compound & symmetry & system & theory & remark & volume per atom [A^3/atom] & expt. \\
\hline
Bi$_{2}$FeMnO$_{6}$ & R3 & biaxially strained by +1.5% in the (0001) plane & DFT-PBEsol & - & 11.8 & - \\
MoSi$_{8}$W$_{3}$ & C2/m & - & MACE-MPA-0 (machine-learned potential) & - & 13.5 & - \\
Li$_{2}$MgPb & Fm$\bar{3}$m & - & PET-OMat-S (machine-learned potential) & - & 19.5 & volume 19.49 Å³/atom (diffraction) \\
Co$_{6}$FePt & P4/mmm & - & DFT-PBEsol & - & 11.3 & - \\
C$_{2}$FeIr$_{2}$Ni & P$\bar{6}$2m & - & DFT-PBE & - & 10.6 & - \\
NaO$_{4}$Zn & P2/m & under uniaxial strain of +1.5% in the [010] direction & DFT (LDA) & - & 10.2 & - \\
AuIn$_{3}$ & Pm$\bar{3}$n & - & DFT-r2SCAN & - & 23.7 & - \\
GaInO$_{3}$ & P6$_{3}$/mmc & biaxially strained by +0.8% in the (0001) plane & DFT-PBE & - & 12.1 & unstrained GaInO3 (P63/mmc): volume 11.42 Å³/atom (diffraction) \\
FeB-type BMn & - & - & MACE-MPA-0 (machine-learned potential) & - & 8.0 & volume 8.59 Å³/atom (300 K, diffraction) \\
Ca$_{3}$O$_{4}$Zn & Pmm2 & - & rigid-ion Morse (force field) & - & 15.4 & - \\
O$_{6}$SnSr$_{2}$Zr & P4/mmm & - & SevenNet-l3i5 (machine-learned potential) & - & 14.3 & - \\
FPRb$_{4}$ & P$\bar{6}$m2 & - & DFT-PBEsol & - & 32.3 & - \\
wolframite-type MgO$_{4}$W & - & - & AM05 & - & 11.1 & volume 11.00 Å³/atom (diffraction) \\
L12 MnZn3 & Pm-3m & - & DFT-PBE & not the ground state & 14.0 & volume 14.38 Å³/atom (diffraction) \\
spinel CdAl2O4 & Fd-3m & - & MACE-MPA-0 (machine-learned potential) & - & 10.8 & - \\
BaCaTi2O6 & P4mm & -1% uniaxial strain along [110] & DFT-PBE & - & 13.1 & - \\
GeSc$_{2}$Se$_{2}$Te$_{2}$ & R$\bar{3}$m & - & r2SCAN+rVV10 & - & 28.9 & - \\
trigonal GeTa2C2Sn & P3m1, No. 156 & - & DFT-PBE & - & 17.4 & - \\
KLi$_{2}$NaSe$_{2}$ & P4mm & biaxially strained by +1% in the (001) plane & PET-OMat-S (machine-learned potential) & - & 23.1 & - \\
2H-SeZn & - & - & DFT-PBEsol & - & 22.3 & volume 22.39 Å³/atom (diffraction) \\
MoN$_{2}$Zr & R$\bar{3}$m & - & DFT-PBE & - & 11.1 & - \\
MoSe$_{4}$W & Pmmn & - & MACE-MPA-0+D3(BJ) (machine-learned potential) & - & 20.6 & - \\
Sb$_{2}$Te$_{3}$ & R$\bar{3}$m & biaxially strained by -2% in the (0001) plane & PBE+D3(BJ) & - & 30.9 & unstrained Sb2Te3 (R-3m): volume 31.97 Å³/atom (302 K, diffraction) \\
InGaAl2As3Sb & P21 & at 6 GPa & PET-MAD-S 1.6 (machine-learned potential) & - & 23.6 & - \\
Li2TaNbO6 & R-3 & -3.6% uniaxial strain along [0001] & DFT-PBEsol & - & 10.4 & - \\
GeInNaS$_{4}$ & P6$_{3}$ & pressurized to 4 GPa & PET-OMAD-S (machine-learned potential) & - & 25.4 & - \\
NbWO4 & Cmmm & +1.6% uniaxial strain along [010] & DFT-PBEsol & - & 11.4 & - \\
Bi$_{2}$GeSb$_{2}$Se$_{7}$ & P$\bar{3}$m1 & - & DFT (LDA) & - & 25.7 & - \\
monoclinic Zn4SeSTe2 & P2/m, No. 10 & - & DFT-PBEsol & - & 19.8 & - \\
NbMo3Se8 & Imm2 & - & GFN1-xTB (tight binding) & - & 19.2 & - \\
C$_{2}$WZr & P4/mmm & - & PET-OMat-S (machine-learned potential) & - & 11.6 & - \\
TaMoCo4 & F-43m & - & PET-OMat-S (machine-learned potential) & - & 12.3 & - \\